Simulation summary

TlInBi2S4 [R-3m, No. 166], 1/1 superlattice / DFT-PBEsol / second-order elastic constant C44 34.15 GPa / Hill-averaged Poisson ratio 0.277 / polycrystalline longitudinal sound velocity 3.341 km s⁻¹ / v_t (polycrystal) 1.857 km s⁻¹ / Debye temperature (elastic) 209.2 K
MgAgAs [P4/nmm] / DFT (LDA) / electronic DOS in a window of about ±0.2 eV centered on the Fermi energy 0.103 states/eV per atom
SrAg2S2 [I4/mmm, No. 139] / SevenNet-0 (machine-learned potential) / formation energy from the elements -0.81 eV atom⁻¹
MgCdSi2As4 [I-4, No. 82], +2.4% [110] uniaxial strain, lateral dimensions fixed / PBE0-1/3 / calculated bandgap 2.84 eV
Sr5CaO6 [C2/m, No. 12] / DFT-HSE06 / calculated direct band gap 4.951 eV
HfCuNi [I4mm, No. 107], constrained to the HfPdNi lattice / DFT-HSE06 / electronic DOS in a window of about ±0.2 eV centered on the Fermi energy 0.299 states/eV per atom / mean Fermi speed 6.242 10⁵ m/s
Au2HgSiS4 [I-42m, No. 121] / DFT-r2SCAN / formation energy from the elements -0.24 eV atom⁻¹
Li2NaInCl6 [R3, No. 146], -2.4% biaxial strain parallel to (10-10) / GW (G0W0@HSE06) / calculated bandgap 6.82 eV
TaVMoRh [F-43m, No. 216] / DFT-r2SCAN / electronic DOS in a window of about ±0.2 eV centered on the Fermi energy 1.114 states/eV per atom / mean Fermi speed 2.703 10⁵ m/s / unscreened plasma energy averaged over polarisation directions 4.309 eV / directionally averaged resistivity–mean free path product 8.913 10⁻¹⁶ Ω m²
Al2RuPd [Fm-3m] / DFT-PBEsol / wavenumber of the lowest-lying optical phonon at the Brillouin zone centre (negative if imaginary) 189.7 cm-1
cinnabar-type mercury(II) telluride, +2% biaxial strain in (11-20), no Poisson relaxation / DFT-HSE06 (remark: without LO-TO splitting) / highest-frequency Γ mode without LO–TO splitting 185 cm-1; vs experiment: HgTe (zinc blende, F-43m): highest zone-centre phonon 116 cm⁻¹ (film, 1.5 K, resonant Raman scattering)
ZnTeO4 [P2/c] / DFT-HSE06 / atomic volume 11.2 Å^3/atom